[B3PW91] Ni4MgO8 [R-3m], P_O defect (3-fold site), 1-in-16 replacement (remark: not the ground state): calculated largest spacing between adjacent energy levels near the Fermi level = 1.072 eV, calculated E_LUMO − E_HOMO = 1.072 eV, total magnetization of the cell = 4.993 Bohr magnetons, maximum local spin moment = 1.696 Bohr magnetons
[HISS] Al2GaIn3As6 [Cm], Al_As^0 defect (next to 1 Al and 3 In), periodic cell with 36 atoms (remark: doubtful: the moment doesn't fit the electron count, so bands are partly filled on this k-mesh): calculated largest spacing between adjacent energy levels near the Fermi level = 0.534 eV, calculated E_LUMO − E_HOMO = 0.000 eV, total magnetization of the cell = 0.500 Bohr magnetons, maximum local spin moment = 0.105 Bohr magnetons
[HSE06] Na2InRhO4 [P2/m], Tl substituting for In, 1 in 4: calculated largest spacing between adjacent energy levels near the Fermi level = 2.947 eV, calculated E_LUMO − E_HOMO = 2.947 eV
[DD-r²SCANH] tetragonal strontium titanate [I4/mcm], La_Sr defect, 1-in-8 replacement: calculated largest spacing between adjacent energy levels near the Fermi level = 3.490 eV, calculated E_LUMO − E_HOMO = 0.000 eV [measured: undoped SrTiO3 (perovskite, I4/mcm): band gap 3.22 eV (single crystal, 8 K, photoluminescence)]